Simulation summary

With DFT-HSE06, we obtain for barium titanium sulfide (BaTiS₃) in Cmmm a computed minimum vertical band gap of 0.669 eV. Experiment gives BaTiS3 (quasi-1D hexagonal, P63cm) a band gap of 0.28 eV (optical absorption).
Calculations on NaBeAs in P-6m2 with DFT-r2SCAN yield a crystal density of 3.122 g/cm^3, an average nearest-neighbor distance ⟨dNN⟩ of 2.516 Å, a lattice constant a of 3.800 Å, a c of 4.548 Å and a minimum pair distance r_min around Be sites of 2.194 Å. Measurements on NaBeAs (Ni2In type, P63/mmc) find a density of 3.16 g/cm³ (directly measured density).